Computed values

Compound  Space group  Case  Functional  Remark  Result  measured
AlNaSi  P-6m2  -  TASK  -  calculated bandgap 0.0 eV  AlNaSi (P4/nmm): band gap 0 eV (a metal, no gap)
AlB4P4Sb  I-4  -  r²SCAN  -  orientationally averaged effective hole mass (harmonic average) 0.360 mₑ  -
PbSrTe2  R-3m  -  MS1  -  formation energy from the elements -1.1 eV atom⁻¹  -
Ir2Si2Sr  I4/mmm  -  r²SCAN  -  phonon-induced electrical resistivity parallel to the basal plane at room temperature 18.80 μΩ·cm; phonon-limited electrical resistivity ρ_c at room temperature 11.05 μΩ·cm; total EPC strength λ 0.231; electronic mean free path at room temperature 14.18 nm  -
CuHfInPd  F-43m  (110) plane strained biaxially by +1.5%  GGA-PBEsol  -  average volume per atom 17 Å^3/atom  -
Al3As2Bi  P3m1  same cell size and shape as Al3As2Sb  r²SCAN0  -  calculated smallest direct gap 1.732 eV  -
Ir3Zn  P-6m2  same cell size and shape as Co3Zn  GGA-PBEsol  without LO-TO splitting  top zone-centre optical mode 422 cm^-1  -
ordered Sc0.5Al0.5N  Pmmn  uniaxial [100] strain of +3%  DD-RSH-CAM  -  calculated smallest direct gap 2.387 eV  -
ordered In0.5Al0.5P  P3m1  (0001) plane strained biaxially by -1.5%  HSE  -  calculated bandgap 2.1 eV  In0.5Al0.5P (alloy, F-43m): smallest direct gap 2.61 eV (film, 6e+17 carriers per cm³, p-type cladding layer in laser structure, photoreflectance)
indium disilicate  Fd-3m  -  OFR2  -  average volume per atom 10 Å^3/atom  In2Si2O7 (C2/m): volume 11.89 Å³/atom (300 K, diffraction)
HI2Rb  I4/mcm  -  r²SCAN  -  effective mass of electrons 0.73 mₑ  -
MgSSeSn  P-4m2  -  r²SCAN  -  calculated smallest direct gap 0.601 eV  -